First-principles data

## Sn2S3Se [P3m1]
PBE+D3(BJ) results
enthalpy of formation: -0.48 eV/atom

## monoclinic HfPtS4 [P2/m, #10]
PET-OMAD-S+D3(BJ) (machine-learned potential) results
enthalpy of formation: -1.03 eV/atom

## Mo2S3Se [P3m1]
PBE+D3(BJ) results
enthalpy of formation: -0.92 eV/atom

## cubic GdNi4Sb4Y3 [P-43m, #215]
MACE-MPA-0 (machine-learned potential) results
enthalpy of formation: -0.90 eV/atom

## rhombohedral Li2NbO6V [R3, #146]
DFT (LDA) results
enthalpy of formation: -2.71 eV/atom

## tetragonal ordered Si0.5Ge0.5O2 [I41md, #109]
DFT (r2SCAN) results
enthalpy of formation: -2.36 eV/atom

## LuLa4Sc3Si4 [C2/m]
DFT (r2SCAN) results
remark: doubtful: it includes the strain energy of another functional's geometry
enthalpy of formation: -0.67 eV/atom

## tetragonal ordered In0.5Ga0.5Bi [P-4m2, #115]
DFT (PBEsol) results
enthalpy of formation: 0.07 eV/atom

## WGeO4 [Pnna]
revPBE results
remark: doubtful: it includes the strain energy of another functional's geometry
enthalpy of formation: -1.66 eV/atom

## orthorhombic Bi2O6PbTi [Pmm2, #25]
DFT (r2SCAN) results
enthalpy of formation: -1.75 eV/atom

## Hf2TiNiSi4 [Pm]
DFT (r2SCAN) results
enthalpy of formation: -0.54 eV/atom

## trigonal Al2CPTi4 [P-3m1, #164]
TPSS results
remark: doubtful: it includes the strain energy of another functional's geometry
enthalpy of formation: -0.70 eV/atom

## ScInGa2O6 [P3m1]
SevenNet-0 (machine-learned potential) results
enthalpy of formation: -2.13 eV/atom

## trigonal Eu3O2S [P-3m1, #164]
MACE-MPA-0 (machine-learned potential) results
enthalpy of formation: -2.58 eV/atom

## hexagonal Hf5Si3 [P63/mcm, #193]
MACE-MPA-0 (machine-learned potential) results
enthalpy of formation: -0.74 eV/atom
expt.: formation enthalpy = -133.5 kcal/mol (298 K)

## orthorhombic BaO6SrZr2 [Amm2, #38]
DFT (PBEsol) results
enthalpy of formation: -3.36 eV/atom

## trigonal Al2C4Nb3Ti3 [P3m1, #156]
WC results
remark: doubtful: it includes the strain energy of another functional's geometry
enthalpy of formation: -0.77 eV/atom

## TiGa3O6 [R3]
MACE-MPA-0 (machine-learned potential) results
enthalpy of formation: -2.22 eV/atom

## tetragonal GaMn2Pb2 [P4/m, #83]
DFT (PBE) results
enthalpy of formation: 0.37 eV/atom

## Nb3Cr2N5 [C2/m]
MACE-MPA-0 (machine-learned potential) results
enthalpy of formation: -0.72 eV/atom

## cubic calcium titanium oxide [Pm-3m, #221]
DFT (PBE) results
enthalpy of formation: -3.10 eV/atom
expt.: CaTiO3 (β): formation enthalpy = -1660.6 kJ/mol (298 K)

## orthorhombic copper zinc tin sulfide [Pmn21, #31]
MACE-MPA-0 (machine-learned potential) results
enthalpy of formation: -0.46 eV/atom
expt.: Cu2ZnSnS4 (I-4): formation enthalpy = -468 kJ/mol (at 298 K, by reaction calorimetry from simple sulphides)

## NaLiTaNbO6 [R3]
DFT (PBE) results
enthalpy of formation: -2.62 eV/atom

## In4NSb3 [P-4m2]
PET-MAD-S 1.6 (machine-learned potential) results
enthalpy of formation: 0.03 eV/atom

## half-Heusler GeNiTi [F-43m, #216]
DFT (PBE) results
enthalpy of formation: -0.68 eV/atom

## GdMn2GeC [Cmcm]
PBE+U results
enthalpy of formation: -0.36 eV/atom

## rhombohedral ordered Mg0.6Zn0.4O [R-3m, #166]
r2SCAN+rVV10 results
enthalpy of formation: -2.45 eV/atom

## tetragonal AsCaFe2P [I4mm, #107]
TPSS results
remark: doubtful: it includes the strain energy of another functional's geometry
enthalpy of formation: -0.65 eV/atom

## monoclinic CoS2Se2V2 [Cm, #8]
DFT (LDA) results
enthalpy of formation: -0.87 eV/atom

## rhombohedral Al2InN4Sc [R3m, #160]
PET-MAD-S 1.6+D3(BJ) (machine-learned potential) results
enthalpy of formation: -1.24 eV/atom

## tetragonal Cu3NiTi2W2 [I4mm, #107]
DFT (PBEsol) results
remark: doubtful: it includes the strain energy of another functional's geometry
enthalpy of formation: 0.07 eV/atom

## orthorhombic NbSi4W [Cmme, #67]
DFT (PBEsol) results
enthalpy of formation: -0.51 eV/atom